Calculated properties

r²SCAN run on LiGaO2 (lithium gallium oxide) (space group I-42d, No. 122) finished: volume = 11 Å³ per atom [expt.: LiGaO2 (Pna21): volume = 10.75 Å³/atom (diffraction)]
r2SCAN-L run on B11 CuTi finished: volume = 14 Å³ per atom [expt.: volume = 14.22 Å³/atom (diffraction)]
r2SCAN+D3(BJ) run on trigonal elemental selenium, +1% uniaxial strain parallel to [0001] finished: volume = 27 Å³ per atom [expt.: unstrained Se (P3121): volume = 27.26 Å³/atom (diffraction)]
optB88-vdW run on LaSe2 (space group Immm), +2.25% biaxial strain in the (010) plane finished: volume = 31 Å³ per atom
rSCAN run on RhPt3 (space group Pm-3m, No. 221) finished: volume = 15 Å³ per atom
PBEsol run on AgRuGa (space group Pmmm) finished: volume = 18 Å³ per atom
rev-vdW-DF2 run on bulk Janus 3R-MoSSe, ε_biax = +1.5% in the (0001) plane finished: volume = 20 Å³ per atom
SevenNet-l3i5 (machine-learned potential) run on BaNb2O6 (barium metaniobate) (space group C2/m, No. 12), -2.4% uniaxial strain parallel to [001] finished: volume = 16 Å³ per atom [expt.: unstrained BaNb2O6 (P21/c): volume = 13.86 Å³/atom (diffraction)]
vdW-DF3-opt2 run on SnPd2Nb (space group Fm-3m, No. 225) finished: volume = 17 Å³ per atom
r2SCAN+rVV10 run on HfV2Mn (space group Immm) finished: volume = 14 Å³ per atom
MEAM (force field) run on Fe (elemental iron) (space group Fm-3m, No. 225), at a pressure of 5 GPa finished: volume = 11 Å³ per atom [expt.: Fe (Fm-3m) at ambient pressure: volume = 11.58 Å³/atom (diffraction)]
PET-OMAD-S+D3(BJ) (machine-learned potential) run on Al6As5Sb (space group C222, No. 21), at a pressure of 3 GPa finished: volume = 22 Å³ per atom
PET-OMat-S (machine-learned potential) run on Rb2K2SeS (space group Pmn21), +1% biaxial strain in the (010) plane finished: volume = 36 Å³ per atom
r²SCAN run on Co4P4Se3S (space group R3, No. 146) finished: volume = 14 Å³ per atom
PBEsol run on PbNaSeCl (space group R3m, No. 160) finished: volume = 27 Å³ per atom
PBEsol run on Li2TlI3 (space group P-4m2), at 4 GPa finished: volume = 28 Å³ per atom
r²SCAN run on Ni4W (space group I4/m) finished: volume = 11 Å³ per atom [expt.: volume = 11.67 Å³/atom (diffraction)]
PBEsol run on MgKBO3 (space group C2/c, No. 15) finished: volume = 12 Å³ per atom [expt.: MgKBO3 (P213): volume = 13.30 Å³/atom (295 K, diffraction)]
PBEsol run on Ca2SnO4 (dicalcium stannate) (space group Pbam, No. 55), at a pressure of 12 GPa finished: volume = 12 Å³ per atom [expt.: Ca2SnO4 (Pbam) at ambient pressure: volume = 13.02 Å³/atom (diffraction)]
r²SCAN run on chalcopyrite AgAlS2 (space group I-42d) finished: volume = 21 Å³ per atom [expt.: volume = 20.80 Å³/atom (diffraction)]
optPBE-vdW run on PtBaSi3 (space group I4mm, No. 107) finished: volume = 20 Å³ per atom
PBEsol run on GePb2Si2C4Sn (space group P1, No. 1), -0.5% uniaxial strain parallel to [001] finished: volume = 16 Å³ per atom
HSE06 run on RuHf3 (space group Immm, No. 71) finished: volume = 20 Å³ per atom
PBEsol run on Ru5TaSi4 (space group P4/mmm, No. 123), ε_biax = -1.5% in the (110) plane finished: volume = 13 Å³ per atom